## Sr$_{3}$Al$_{2}$O$_{6}$ (tristrontium aluminate) [I4/mmm]
PET-OMAD-S+D3(BJ) (machine-learned potential) results
bulk modulus K: 136 GPa

## CuAu-ordered CuInS2 [P-4m2]
WC results
lowest optical-branch frequency at the BZ center (negative for an imaginary mode): 63.52 cm⁻¹

## TaNbCN [Imm2]
DFT-HSE06 results
remark: doubtful: it includes the strain energy of another functional's geometry
enthalpy of formation: -0.8 eV per atom

## Ti2Mo2Se5Te3 [P3m1], +3% biaxial strain in the (0001) plane, other dimensions held
r2SCAN+rVV10 results
lowest optical-branch frequency at the BZ center (negative for an imaginary mode): 12.11 cm⁻¹

## SrPdAuSi$_{2}$ [I$\bar{4}$m2], uniaxial [110] strain of -2.4%
DFT-PBEsol results
remark: without LO-TO splitting
highest phonon wavenumber at q = 0 (without LO–TO splitting): 355 cm⁻¹

## CsRb$_{2}$Au$_{3}$ [P4/mmm]
DFT-r2SCAN results
remark: without LO-TO splitting
highest phonon wavenumber at q = 0 (without LO–TO splitting): 93 cm⁻¹

## Li2Au2TiS4 [I-42m]
SG4 results
effective mass of electrons: 0.68 m0

## RbGaH$_{4}$ [F$\bar{4}$3m], biaxially strained by +1% in the (111) plane
SevenNet-l3i5+D3(BJ) (machine-learned potential) results
E(ε) − E(0): 0.264 meV/atom
⟨σ$_{∥}$⟩ (tension positive): 0.243 GPa

## CsInSe$_{2}$ [I$\bar{4}$m2]
DFT-r2SCAN results
hole conductivity effective mass (directional harmonic mean): 1.142 m0

## V$_{2}$Co [I4/mcm]
BEEF-vdW results
bulk modulus K: 204 GPa

## InGa3Al2P6 [C222]
PET-OMAD-S+D3(BJ) (machine-learned potential) results
arithmetic mean of the Voigt and Reuss shear moduli: 40.07 GPa
Young's modulus (Voigt–Reuss–Hill average): 103.5 GPa
ν$_{H}$: 0.291
Vickers hardness (empirical model): 6.050 GPa
polycrystalline P-wave velocity: 5.973 km s⁻¹
polycrystalline transverse sound velocity: 3.243 km s⁻¹

## HgO2 [Pa-3]
DFT-HSE06 results
average volume per atom: 14 Å³ per atom
expt.: HgO2 (Pbca): volume 14.62 Å³/atom (diffraction)

## TbRu2B2 [I4/mmm], -1% uniaxial strain along [110]
DFT-PBEsol results
density of states within about 0.2 eV of the Fermi energy: 1.668 states/eV per atom
spin polarisation in the vicinity of the Fermi level: -63.73 %
maximum atom-resolved spin moment: 5.960 Bohr magnetons
E(ε) − E(0): 1.010 meV/atom
applied uniaxial stress (σ > 0 for tension): -2.150 GPa

## Nb5W3 [P4/mmm]
DFT (LDA) results
density of states within about 0.2 eV of the Fermi energy: 0.797 states/eV per atom

## Zr$_{2}$Ta$_{3}$Al [Cmmm]
AM05 results
remark: doubtful: it includes the strain energy of another functional's geometry
ΔE$_{mix}$ vs. Cmmm Ta$_{5}$Al and Cmmm Zr$_{5}$Al: 113.9 meV/atom

## IrB (iridium monoboride) [P$\bar{6}$m2]
DFT-PBEsol results
density of states within about 0.2 eV of the Fermi energy: 0.402 states/eV per atom
average Fermi velocity: 4.441 10⁵ m/s
unscreened plasma energy averaged over polarisation directions: 5.169 eV
basal-plane Drude plasma energy ħω_p: 5.706 eV
Drude plasma energy ħω_p along the c axis: 3.877 eV
ρ × λ (directional average): 10.65 10⁻¹⁶ Ω m²

## kesterite-type copper zinc tin sulphide
WC results
remark: without LO-TO splitting
highest phonon wavenumber at q = 0 (without LO–TO splitting): 340 cm⁻¹
expt.: highest zone-centre phonon 352 cm⁻¹ (single crystal, polarised Raman scattering)

## Hf$_{6}$Mo$_{3}$TlIn$_{2}$ [Cmmm]
DFT-r2SCAN results
theoretical density: 12.38 g/cm^3
mean distance to the closest neighbouring atom: 2.914 angstrom
unit-cell parameter a: 4.882 angstrom
b: 14.65 angstrom
lattice constant c: 6.722 angstrom
mean bond length at the In site for 14-fold coordination: 3.218 angstrom

## SbNTe [P2$_{1}$/c], biaxially strained by +1% in the (001) plane
DFT (LDA) results
remark: doubtful: the cells may differ in a second way, such as a distortion that only some of them made, so their differences needn't come from the stated change
calculated minimum direct energy gap: 0.880 eV

## Zr$_{6}$Ti$_{4}$CuAg [I4/mmm]
DFT-r2SCAN results
unit-cell parameter a: 4.395 angstrom
lattice constant c: 24.60 angstrom
theoretical density: 6.362 g/cm^3
mean distance to the closest neighbouring atom: 2.986 angstrom

## orthorhombic silicon(IV) sulfide [Ibam], uniaxial [100] strain of -1.5%
r2SCAN+D3(BJ) results
lowest optical-branch frequency at the BZ center (negative for an imaginary mode): 86.05 cm⁻¹

## Ni2Sn3 [P-3m1], on the lattice of Ni2In3
DFT-r2SCAN results
resistivity ρ at 300 K: 40 μΩ cm

## Ca2ZrO4 [Pbam]
rigid-ion Morse (force field) results
remark: without LO-TO splitting
highest phonon wavenumber at q = 0 (without LO–TO splitting): 767 cm⁻¹

## NbMo2 [Cmme]
DFT-PBEsol results
lowest optical-branch frequency at the BZ center (negative for an imaginary mode): 72.10 cm⁻¹
electron-phonon coupling strength λ: 0.345
electronic mean free path at T = 300 K: 11.79 nm